compound & symmetry & case & theory & remark & V/N [Å³/atom] & measured \\
\hline
KInSiGeO6 & C2 & - & hybrid DFT (HSE06) & - & 13.0 & - \\
Sr$_4$YSc$_7$O$_{16}$ & Pm & - & hybrid DFT (HSE06) & doubtful: the cell isn't fully relaxed & 12.7 & - \\
Cu$_3$AuZn$_4$ & P4/mmm & - & PET-MAD-S 1.6 (machine-learned potential) & - & 13.3 & - \\
ordered AlP$_{0.75}$As$_{0.25}$ & R$\bar{3}$m & - & SCAN+rVV10 & - & 16.5 & - \\
Na2CaGeCl6 & R3 & - & DFT-PBEsol & - & 25.3 & - \\
ZnGeN2 & I-42d & - & DFT (r2SCAN) & - & 11.4 & ZnGeN2 (Pna21): volume = 11.40 Å³/atom (diffraction) \\
Mg$_2$SbN & R$\bar{3}$m & - & DFT (r2SCAN) & - & 16.7 & - \\
Mg$_6$HgSe$_3$Te$_4$ & R3m & - & DFT (r2SCAN) & - & 30.8 & - \\
V$_2$PdN & R3m & - & BLYP & - & 12.3 & - \\
VFe2Si & Fm-3m & at 7.5 GPa & DFT (r2SCAN) & - & 10.6 & VFe2Si (Fm-3m) at ambient pressure: volume = 11.15 Å³/atom (diffraction) \\
CdMg2S2Se & R3m & - & OFR2 & - & 24.2 & - \\
hexagonal InFeO3 & P63/mmc & - & DFT-PBEsol & not the ground state; doubtful & 11.1 & volume = 11.67 Å³/atom (296 K, diffraction) \\
YRuIr & Imma & - & hybrid DFT (HSE06) & - & 17.5 & - \\
CrRh$_4$ & I4/mmm & - & DFT (r2SCAN) & - & 13.3 & - \\
Sc$_4$HfZrCo$_6$ & I4/mmm & - & hybrid DFT (HSE06) & - & 16.5 & - \\
B$_4$Al$_3$NP$_6$ & R3m & - & SevenNet-0 (machine-learned potential) & - & 13.8 & - \\
Al5P2As3 & I-4m2 & at 3 GPa & DFT (r2SCAN) & - & 21.2 & - \\
LiVCoAl & F$\bar{4}$3m & - & DFT-PBEsol & - & 11.6 & - \\
CsCl-type RhIn & Pm$\bar{3}$m & - & DFT (LDA) & - & 15.8 & volume = 16.32 Å³/atom (diffraction) \\
Mg$_4$S$_2$SeTe & R3m & - & hybrid DFT (HSE06) & - & 26.1 & - \\
CrIr$_3$ & Pm$\bar{3}$m & - & DFT (r2SCAN) & - & 13.8 & - \\
Au$_3$ZnGa$_2$ & P4/mmm & - & hybrid DFT (HSE06) & - & 17.0 & - \\
NaCuHgSnS4 & I-4 & - & hybrid DFT (HSE06) & - & 24.1 & - \\
Cs$_2$TlCl$_3$ & Immm & - & PET-OMAD-S+D3(BJ) (machine-learned potential) & - & 35.6 & - \\